Compound & Symmetry & Case & measured & Functional & Result \\
\hline
ferroelectric orthorhombic ZrO$_2$ & - & biaxial ε$_∥$ = -0.5%, (001) plane & - & PET-OMAD-S (machine-learned potential) & minimum optical phonon frequency ω$_{min}$ at the Γ point (imaginary modes negative) 116.2 cm⁻¹ \\
As$_2$Te$_3$ & - & sheet & - & PBE+D3(BJ) & conduction band minimum below the vacuum level 4.02 eV \\
ScYN$_2$ & P4/mmm, No. 123 & - & - & DFT (PBE) & minimum optical phonon frequency ω$_{min}$ at the Γ point (imaginary modes negative) -168.8 cm⁻¹ \\
NbLa$_3$O$_7$ & Cmcm, No. 63 & biaxial ε$_∥$ = -2.4%, (001) plane & unstrained NbLa3O7 (Cmcm): volume 15.01 Å³/atom (diffraction) & DFT (r2SCAN) & volume 14.5 Å3/atom \\